Simulation summary

formula  symmetry  system  observed  theory  remark  result
Ag₂CuAsS₄  I-42m  -  -  PBEsol  -  formation energy -0.1 eV per atom
Zn₂SnGeN₄  I-4  +1% uniaxial strain along [001]  -  mBJ  -  computed smallest direct gap 1.896 eV
ordered Mg₀.₅Cd₀.₅Se  P-4m2  +1.5% biaxial strain in the (100) plane  -  r2SCAN  -  static dielectric constant 8
InAl4P5  Imm2  +6.75% shear strain between [100] and [001]  -  r2SCAN  -  static dielectric constant 10
HgCd3O4  Pmmm  +3% uniaxial strain along [010], other dimensions held  -  PBEsol  -  lowest optical phonon at the zone centre (negative if imaginary) 70.20 cm⁻¹
CsLaTe₂  R-3m  -  -  PET-MAD-S 1.6 (machine-learned potential)  -  volume 43 Å³ per atom
Ag₂Hg₂P₂Se₃S₅  P1  -  -  PBEsol  -  formation energy -0.2 eV per atom
MgCd₄Te₂S₃  Cm  -  -  r2SCAN  -  hole mass (harmonic mean over directions) 0.383 m_e; highest zone-centre vibration of the computed cell 341.8 cm⁻¹; energy of mixing from MgCd4Te5 and MgCd4S5 in the Imm2 structure 34.80 meV/atom
RbLiTeI6  P312  -  -  PBEsol  -  electron effective mass 1.92 electron masses
ordered ZnS₀.₅Te₀.₅  P3m1  +3% uniaxial strain along [11-20], other dimensions held  -  HSE06  without LO-TO splitting  highest zone-center phonon 318 cm⁻¹
VPd2  Immm  -  volume 14.18 Å³/atom (diffraction)  PET-MAD-S 1.6 (machine-learned potential)  -  volume 14 Å³ per atom
TiMo₃Se₂Te₆  P3m1  -  -  rVV10  -  density of states within about 0.4 eV of the Fermi level 0.334 states/eV per atom; shear modulus (Hill average) 22.23 GPa; Young's modulus (Hill average) 56.23 GPa; elastic constant C11 109.5 GPa; elastic constant C12 33.62 GPa; elastic constant C13 14.63 GPa
ScZr₃Ga₂  P-4m2  -  -  HSE06  doubtful: it includes the strain energy of another functional's geometry  formation energy -0.4 eV per atom
RbAgH3  I4/mmm  on the lattice of KAgH3  -  PBEsol  -  computed band gap 0.0 eV
InAlMo2O8  P-3m1  -0.5% biaxial strain in the (0001) plane  -  r2SCAN  without LO-TO splitting  highest zone-center phonon 1018 cm⁻¹
Cu₂AgNi₃O₆  C2/m  -  -  r2SCAN  doubtful  density of states within about 0.4 eV of the Fermi level 0.144 states/eV per atom; spin polarisation near the Fermi level 64.88 %; highest zone-centre vibration of the computed cell 524.5 cm⁻¹; largest spin moment on one atom 1.560 μB
rock-salt strontium monoxide  Fm-3m  -1.2% biaxial strain in the (110) plane  unstrained SrO (Fm-3m): highest zone-centre phonon 224 cm⁻¹  PBEsol  without LO-TO splitting  highest zone-center phonon 234 cm⁻¹
Sr₂TiSnO₆  I4/m  -  -  PBEsol+U  -  highest zone-centre vibration of the computed cell 781.8 cm⁻¹
CdZr₃N₄  I4/mmm  -  -  MACE-MPA-0 (machine-learned potential)  -  elastic constant C44 96.43 GPa; Poisson's ratio (Hill average) 0.292; longitudinal speed of sound in a polycrystal 6.903 km/s; transverse speed of sound in a polycrystal 3.740 km/s; elastic Debye temperature 536.1 K
Hf₃WAl₂  P-3m1  -  -  r2SCAN  -  volume 18 Å³ per atom
YScGaN₃  P3m1  +1.5% uniaxial strain along [1-100], other dimensions held  -  HSE06  -  computed smallest direct gap 2.912 eV
ZrZnGa2  P4/mmm  -  -  r²SCAN+SOC  -  density of states within about 0.2 eV of the Fermi level 0.236 states/eV per atom; mean Fermi velocity 9.125 10⁵ m/s
PbCd₄Te₂Se₃  Cm  -  -  PBEsol  -  formation energy -0.4 eV per atom
ZrTi2AlIn2  I4/mmm  -  -  r2SCAN  -  density 6.454 g/cm³; mean distance to the nearest neighbour 2.938 Å; lattice constant a 4.225 Å; lattice constant c 25.58 Å; mean distance from the Al site to its 12 nearest neighbours 2.925 Å